| crystal | symmetry | case | functional | remark | result | lab value |
|---|---|---|---|---|---|---|
| rhombohedral In2CdGeO6 | R-3 | in the CdIn2SiO6 lattice | DFT-LDA | - | theoretical E_gap 1.33 eV | - |
| D019 SnNi3 | - | -1.2% [1-100] uniaxial strain | DFT (PBEsol) | - | frequency of the lowest Γ-point optical mode (negative values denote imaginary frequencies) 104.4 cm-1 | - |
| ZrPd2Au | I4/mmm | at 5 GPa | HISS+SOC | - | mean atomic volume 16.1 Å³/atom | - |
| rhombohedral ordered Sc0.4In0.4Al0.2N | R-3m | under an applied pressure of 4.5 GPa | DFT-LDA | - | theoretical E_gap 1.27 eV | - |
| trigonal ordered Ga0.5Al0.5P | P3m1 | +2% [11-20] uniaxial strain | DFT (r2SCAN) | - | mean ε_trans -0.455 % | - |
| cubic Pd2Na | Fd-3m | - | DFT (PBEsol) | - | Drude plasma energy ħω_p averaged over directions 4.974 eV; directionally averaged resistivity–mean free path product 12.04 10⁻¹⁶ Ω m²; isotropic Poisson ratio (VRH) 0.283; longitudinal sound velocity v_l (polycrystalline) 4.635 km/s; aggregate shear-wave velocity V_S 2.549 km/s; Debye temperature derived from elastic moduli 326.4 K | - |
| tetragonal RuCaBa2O6 | I4/m | - | DFT (r2SCAN) | not the ground state; doubtful | bulk modulus B 122 GPa | - |
| tetragonal strontium orthogermanate | I4/mmm | -1% (001) biaxial strain | rigid-ion Morse (force field) | - | energy relative to the unstrained structure 1.729 meV per atom; average of the two in-plane principal stresses (tension taken as positive) -2.172 GPa | - |
| orthorhombic Mo2Ti | Fmmm | - | vdW-DF2 | - | frequency of the lowest Γ-point optical mode (negative values denote imaginary frequencies) 140.3 cm-1 | - |
| Nb2WCN2 | Amm2 | - | DFT (r2SCAN) | - | density of states within about 0.2 eV of the Fermi energy 0.155 states/eV per atom | - |
| tetragonal CuTi2Ge | P4/mmm | +1% (001) biaxial strain | hybrid DFT (HSE06) | - | mean atomic volume 14.9 Å³/atom | - |
| orthorhombic ordered NaAuSe1.5S0.5 | Amm2 | - | optB88-vdW | doubtful: it includes the strain energy of another functional's geometry | formation energy from the elements -0.50 eV per atom | - |
| Ba2ZnF6 | P-3m1 | -0.75% uniaxial strain along [0001] | hybrid DFT (HSE06) | - | theoretical E_g (direct) 8.361 eV | - |
| rhombohedral Co2LaSi | R-3m | - | HISS | - | bulk modulus B 120 GPa | - |
| tetragonal TiCaN2 | P4/nmm | in the CaHfN2 lattice | DSH | - | theoretical E_g (direct) 2.647 eV | - |
| rhombohedral TiSiC2 | R3m | (0001)-plane biaxial strain: +2%, cell clamped out of plane | DFT (r2SCAN) | - | mean nearest-neighbour distance 1.955 Å; shortest Si–neighbor distance in the first coordination shell 1.894 Å; first-shell Si bond distance (max.) 1.972 Å | - |
| 1T-platinum(IV) sulfide | - | - | GLLB-SC | - | theoretical E_gap 1.05 eV | band gap = 0.95 eV (layer-type structure) |
| cubic barium aluminum niobate | Fm-3m | in the Ba2AlBiO6 lattice | hybrid DFT (HSE06) | - | mean nearest-neighbour distance 2.191 Å; mean Nb-site bond distance (CN = 6) 2.024 Å | - |
| orthorhombic GaAuTa2 | Cmm2 | - | rSCAN | - | theoretical E_gap 0.00 eV | - |
| 2Ha-tantalum(IV) selenide | - | +1.6% [1-100] uniaxial strain | HSE06+D3(BJ) | - | mean atomic volume 20.9 Å³/atom | unstrained TaSe2 (P63/mmc): volume = 21.58 Å³/atom (diffraction) |
| orthorhombic NiRbH | Cmcm | - | DFT (PBEsol) | - | longitudinal sound velocity v_l (polycrystalline) 2.955 km/s; aggregate shear-wave velocity V_S 1.533 km/s; Debye temperature derived from elastic moduli 185.7 K | - |
| rhombohedral PtFrF6 | R-3m | - | r2SCAN-L | - | density of states within about 0.4 eV of the Fermi energy 0.963 states/eV per atom | - |
| Heusler MnCo2Sb | Fm-3m | - | DFT-LDA | - | magnetic moment per atom 1.33 Bohr magnetons per atom | - |
| LaCu4In2 | I4/mmm | on the lattice of LaPd4In2 | vdW-DF2 | - | density of states within about 0.2 eV of the Fermi energy 0.461 states/eV per atom | - |
| TiNbWN3 | P-6 | - | RPA@r2SCAN | - | formation energy from the elements -1.12 eV per atom | - |
| orthorhombic Be4ZnS2Se3 | Imm2 | - | rVV10 | - | mean atomic volume 17.5 Å³/atom | - |
| tetragonal Na2SeI4 | I4/mmm | - | hybrid DFT (HSE06) | doubtful | effective mass of electrons 0.40 m_e | - |
| hexagonal Hf2GeN | P63/mmc | - | rev-vdW-DF2 | - | density of states within about 0.2 eV of the Fermi energy 0.352 states/eV per atom | - |
| PbSiS2Se2 | C2 | - | DFT (PBEsol) | doubtful: the gap is so narrow that the bands may be inverted | effective mass of electrons 0.40 m_e | - |
| Al3PAs2 | P63mc | -2% uniaxial strain along [1-100] | sX-LDA | - | theoretical E_g (direct) 2.215 eV | - |
| triclinic GaRbF3 | P-1 | - | SCAN | - | theoretical E_gap 5.37 eV | - |
| monoclinic Zn6S3TeSe2 | C2 | - | DFT (r2SCAN) | - | theoretical E_gap 1.89 eV | - |